DFT results

MoO3-II [P21/m], +0.8% uniaxial strain along [010] by rVV10 => distance from Mo to its farthest first-shell neighbor 1.967 Å, avg. transverse strain εT -0.391 %
Pt2SnTe6 [P-3m1], -1% uniaxial strain along [1-100] by PBE+D3(BJ)-ATM => mean atomic volume 26.2 A^3/atom
MgZn3O4 [P3m1], -1% biaxial strain in the (0001) plane by HSE06@PBE => calculated Eg (direct) 2.881 eV [measured: MgZn3O4 (alloy, P63mc): band gap 3.83 eV (film, optical absorption)]
RbCuO [I4/mmm], on the lattice of KCuO by DFT-PBEsol => average nearest-neighbor distance 2.121 Å, ⟨d⟩ from the Rb site to its 4 NNs 2.747 Å